Calculated properties

1. orthorhombic InGaAsSb (Pmm2, no. 25): PBE longest Ga bond length in the first coordination shell 2.675 Å
2. orthorhombic CdZn3 (Pmm2, no. 25), [010] axis strained uniaxially by -0.8%: PBE lattice constant a 2.987 Å, b lattice parameter 4.307 Å, cell parameter along the c axis 5.361 Å, mass density 7.429 g/cm^3, mean nearest-neighbor separation 2.743 Å, distance from zinc to the closest atom in its first coordination shell 2.703 Å
3. trigonal Te (P3221, no. 154): LDA lowest Γ-point phonon frequency excluding acoustic modes (imaginary reported as negative) 79.87 cm-1
4. VOBrI, nanosheet: PBE net spin moment 0.25 Bohr magnetons per atom
5. orthorhombic YCrO3 (Pnma, no. 62), (100)-plane biaxial strain: -2%: revTPSS (remark: not the ground state) orientationally averaged effective hole mass (harmonic average) 2.400 m0, highest spin moment of any atom 2.751 μB [observed: unstrained YCrO3 (orthorhombic perovskite, Pnma): ordered moment = 2.45 μB (for Cr, 12 K, neutron powder diffraction)]
6. trigonal Zn4S3Se (P3m1, no. 156), [11-20] axis strained uniaxially by +1%: PET-OMat-S (machine-learned potential) mean atomic volume 21.1 Å3/atom
7. monoclinic RuCo2NiSi8 (Cm, no. 8), external pressure of 12 GPa: PBEsol mean atomic volume 12.5 Å3/atom
8. orthorhombic TaNbO5 (Cmcm, no. 63): HSE06 computed Eg^dir 2.635 eV
9. trigonal Si3CSn2 (P3m1, no. 156), external pressure of 8 GPa: PBEsol electronic DOS in a window of about ±0.2 eV centered on the Fermi energy 0.357 states/eV per atom
10. NbAgSi2 (P4/nmm): PBEsol mass density 7.000 g/cm^3, mean nearest-neighbor separation 2.623 Å, lattice constant a 3.656 Å, cell parameter along the c axis 9.120 Å, average Nb-site bond length (8 nearest neighbors) 2.672 Å
11. monoclinic ZrTi3Si3Ge (Pm, no. 6), (001)-plane biaxial strain: -4.5%: PBE electronic DOS in a window of about ±0.2 eV centered on the Fermi energy 0.398 states/eV per atom
12. trigonal AuSbPI (P3m1, no. 156): PBE+D3(BJ) mean atomic volume 27.6 Å3/atom
13. tetragonal HfSi5N8 (I-4, no. 82): PBEsol (remark: doubtful) orientationally averaged effective hole mass (harmonic average) 1.984 m0
14. tetragonal Ba2SnPbO6 (P4/mmm, no. 123): PBEsol lowest Γ-point phonon frequency excluding acoustic modes (imaginary reported as negative) 73.66 cm-1
15. orthorhombic TiIr2NbO8 (Cmmm, no. 65): PBE mean atomic volume 11.2 Å3/atom
16. CuPt-ordered AlGaAs2 (R3m, no. 160): GFN1-xTB (tight binding) G_VRH 29.03 GPa, VRH Young's modulus 75.22 GPa
17. monoclinic WMo5N6 (C2/m, no. 12): PBE lattice constant a 12.45 Å, b lattice parameter 2.863 Å, cell parameter along the c axis 7.553 Å, mass density 10.24 g/cm^3, mean nearest-neighbor separation 2.172 Å, ∠(a, c) of the conventional cell 115.7 deg
18. cubic TiAu (Pm-3m, no. 221), keeping the TiFe lattice: TPSS electronic DOS in a window of about ±0.2 eV centered on the Fermi energy 1.257 states/eV per atom, average Fermi velocity 3.934 10⁵ m/s, highest spin moment of any atom 0.000 μB [observed: unstrained TiAu (orthorhombic Pmma): ordered moment = 0.15 μB (for Ti, neutron diffraction)]
19. cubic Ni2CuSn (F-43m, no. 216), external pressure of 3 GPa: PBEsol+SOC electronic DOS in a window of about ±0.2 eV centered on the Fermi energy 0.547 states/eV per atom, average Fermi velocity 6.211 10⁵ m/s
20. Sc3YB2N6 (Cm), -2% biaxial strain in the (100) plane: PBEsol mean atomic volume 14.1 Å3/atom
21. TiO2 (P42/mnm), on the lattice of SnO2: LDA G_VRH 81.11 GPa, VRH Young's modulus 191.2 GPa, elastic stiffness c11 151.1 GPa, elastic stiffness c12 34.66 GPa, elastic stiffness c13 83.79 GPa, elastic stiffness c33 247.9 GPa [observed: unstrained TiO2 (P42/mnm): C12 = 177 GPa; unstrained TiO2 (rutile, P42/mnm): shear modulus = 111 GPa, Young's modulus = 282 GPa (polycrystal, 298 K), C11 = 273 GPa (single crystal, 293 K), C13 = 147 GPa (single crystal), C33 = 480 GPa (298 K)]
22. tetragonal Cs3NbO8 (I-42m, no. 121): revTPSS ΔHf -1.36 eV per atom
23. orthorhombic YVO3 (Imma, no. 74), [010] axis strained uniaxially by -1%: PBEsol net spin moment 0.40 Bohr magnetons per atom
24. cubic perovskite SrNbO3: WC electronic DOS in a window of about ±0.2 eV centered on the Fermi energy 0.249 states/eV per atom
25. NbO2, nanosheet: LDA computed band gap 0.00 eV
26. Ga6N5As (R32), at 4.5 GPa: HSE06@PBE computed Eg^dir 1.179 eV
27. Fe7Ni (Cmmm): PBE electronic DOS in a window of about ±0.2 eV centered on the Fermi energy 0.999 states/eV per atom, degree of spin polarisation around EF 13.40 %, highest spin moment of any atom 2.485 μB
28. hexagonal Fe2CoPt (P-6m2, no. 187): PBEsol electronic DOS in a window of about ±0.2 eV centered on the Fermi energy 1.148 states/eV per atom, average Fermi velocity 2.507 10⁵ m/s, degree of spin polarisation around EF -62.38 %, highest spin moment of any atom 2.629 μB
29. Ag: PBE mean atomic volume 17.9 Å3/atom [observed: volume = 17.06 Å³/atom (diffraction)]
30. In3AsSb2 (I-4m2): PBE mean atomic volume 34.0 Å3/atom
31. berlinite AlPO4 (P3221), at 15 GPa: RPBE orientationally averaged effective hole mass (harmonic average) 3.572 m0
32. orthorhombic Pb2ScTaO6 (Amm2, no. 38): PBEsol bulk elastic modulus 120 GPa